Simulation summary

AM05 predicts that the P(Se) defect in ordered SnS₁.₂₅Se₀.₅Te₀.₂₅ [Cm] (on 1 of 4 sublattice sites) (remark: doubtful: it includes the strain energy of another functional's geometry) has an energy of substitution of 1.65 eV.

LDA+SOC predicts that a sheet of GeSb₂Se₄ [R3m] (1 layer thick) (remark: doubtful: it includes the strain energy of another functional's geometry) has a formation energy from the elements of -0.18 eV per atom.

PW91 predicts that the (001) surface of rutile TiO2 [P42/mnm] (5.9 Å film) has a valence band maximum below the vacuum level of 6.95 eV. Measurements on the (001) surface of TiO2 (P42/mnm) find an ionisation energy of 7.36 eV (single crystal, (001) face, photoelectron spectroscopy).

DFT (PBEsol) gives L12 PrPt3 [Pm-3m] a formation energy from the elements of -0.87 eV per atom.

HSE06@PBE gives the neutral Bᵢ defect in BN [P-6m2] (36-atom simulation cell, -3% equibiaxial strain parallel to (0001)) a calculated energy gap between occupied and unoccupied states of 1.895 eV, a net spin magnetisation per cell of 1 μB and a maximum atom-resolved spin moment of 0.133 μB.

LAK predicts that a (110) film of ordered K₀.₅Na₀.₅H (~10 Å thick ({100} of the parent cubic lattice)) has a valence band maximum below the vacuum level of 4.09 eV.

r2SCAN+rVV10 gives a sheet of SnO [Pmn2₁] (1 layer thick) a valence band maximum below the vacuum level of 5.71 eV. When SnO (P4/nmm) is measured, the ionisation energy is 4.65 eV (film, p-type, measured in air, photoelectron spectroscopy in air).

WC gives W a D(E) averaged from about 0.4 eV below to about 0.4 eV above E_F of 0.491 states/eV per atom, an intraband plasma frequency ω_p (isotropic average) of 7.517 eV and a ⟨ρλ⟩ (orientational average) of 8.309 10⁻¹⁶ Ω m². When it is measured, the plasma energy is 6.2 eV (295 K, Drude fit). When W (Im-3m) is measured, the product of resistivity and mean free path is 10.1 10⁻¹⁶ Ω m² (film, by Fuchs' model, Fuchs-Sondheimer fit of resistivity against thickness).